- aluminium iodate in P63: HSE theoretical direct gap Eg^dir 5.04 eV, theoretical electronic band gap Eg with SOC included 4.85 eV
- AlVMoO7 in Pnma: r2SCAN+U theoretical direct gap Eg^dir 2.69 eV
- Sr2Cu2ZrSe5 in C2/m: HSE theoretical direct gap Eg^dir 0.83 eV
- diantimony triselenide in Pnma: HSE06+D3 theoretical direct gap Eg^dir 1.36 eV, theoretical electronic band gap Eg with SOC included 1.23 eV, crystallographic density Dx 6.22 g cm⁻³, signed distance to the hull of all other phases (positive above) -53 meV/atom; vs expt.: smallest direct gap = 1.17 eV (orthorhombic, 298 K), band gap = 1.2 eV (orthorhombic, 0 K, approximate), density = 5.81 g/cm³ (orthorhombic, 298 K)
- Ba2Ge5Si3O18 in P-6: HSE theoretical direct gap Eg^dir 5.53 eV, theoretical electronic band gap Eg with SOC included 5.33 eV
- holmium orthoaluminate in Pm-3m: HSE (remark: 4f levels left out) theoretical direct gap Eg^dir 5.17 eV, theoretical electronic band gap Eg with SOC included 4.45 eV
- InGa2N3 in Cmc21: HSE theoretical direct gap Eg^dir 2.16 eV
- CaY2Se2S2 in P2/m: r2SCAN+rVV10 theoretical direct gap Eg^dir 1.84 eV
- Gd3YO6 in Ia-3: HSE theoretical direct gap Eg^dir 5.32 eV
- barium copper tin sulfide in P3121: HSE theoretical direct gap Eg^dir 1.65 eV; vs expt.: band gap = 1.96 eV (powder, 295 K, diffuse reflectance)
- Cu2HgSnTe2S2 in C2: HSE theoretical direct gap Eg^dir 0.56 eV
- Ni3Sb4O6F6 in I-43m: r2SCAN+U theoretical direct gap Eg^dir 3.61 eV
- Na5SbO5 in C2: r²SCAN theoretical direct gap Eg^dir 2.48 eV
- Ba4Hf3O10 in I4/mmm: HSE theoretical direct gap Eg^dir 5.31 eV
- orthorhombic PdS2 in Pbca: HSE theoretical direct gap Eg^dir 1.74 eV
- Li5TaO5 in C2/m: HSE theoretical direct gap Eg^dir 5.52 eV, theoretical electronic band gap Eg with SOC included 5.36 eV
- Rb2CuTaS4 in Fddd: HSEsol theoretical direct gap Eg^dir 3.58 eV, theoretical electronic band gap Eg with SOC included 3.39 eV, crystallographic density Dx 4.07 g cm⁻³, signed distance to the hull of all other phases (positive above) -12 meV/atom
- Cd3Te2S in Cc: HSE06+D3 theoretical direct gap Eg^dir 1.64 eV, theoretical electronic band gap Eg with SOC included 1.44 eV, crystallographic density Dx 5.73 g cm⁻³, signed distance to the hull of all other phases (positive above) 17 meV/atom
- SmInS3 in Pmc21: HSE (remark: 4f levels left out) theoretical direct gap Eg^dir 2.37 eV
- Ba2Ta2O7 in Cmcm: HSE theoretical direct gap Eg^dir 4.42 eV
- Ag2TiTe3 in C2/m: HSE theoretical direct gap Eg^dir 0.90 eV, theoretical electronic band gap Eg with SOC included 0.63 eV
- Ga2SiSe in I-42d: r²SCAN theoretical direct gap Eg^dir 1.50 eV
- NaCaBe2(BO3)2F in Cc: HSE theoretical direct gap Eg^dir 7.31 eV
- Pb3GeTe4 in P4/mmm: HSE theoretical direct gap Eg^dir 0.91 eV